LiNiPO4 (Cmcm, orthorhombic)
functional: HSE06
calculated maximum gap around the Fermi energy: 4.851 eV
calculated occupied-unoccupied gap: 4.851 eV
largest atomic spin magnetic moment: 1.763 Bohr magnetons
measured: LiNiPO4 (Pnma): optical gap = 5.1 eV (powder, main absorption edge in diffuse reflectance); LiNiPO4 (olivine, Pnma): ordered moment = 2.2 μB (for Ni)

orthorhombic SiSe2, In at the Si position (InSi), on 1 of 16 sublattice sites
functional: HSE06+D3(BJ)
calculated maximum gap around the Fermi energy: 2.451 eV
calculated occupied-unoccupied gap: 0.000 eV
measured: undoped SiSe2 (phase not stated): band gap = 2.4 eV

ZrPd5In4 (P4/mmm)
functional: PBEsol
volume per atom: 17.5 Å³ per atom

HfTi3Cu2 (P4mm), neutral Cu vacancy (13-fold site), 24-atom cell, from the pure elements
functional: HSE06
remark: doubtful: it includes the strain energy of another functional's geometry
ΔE_f: 1.46 eV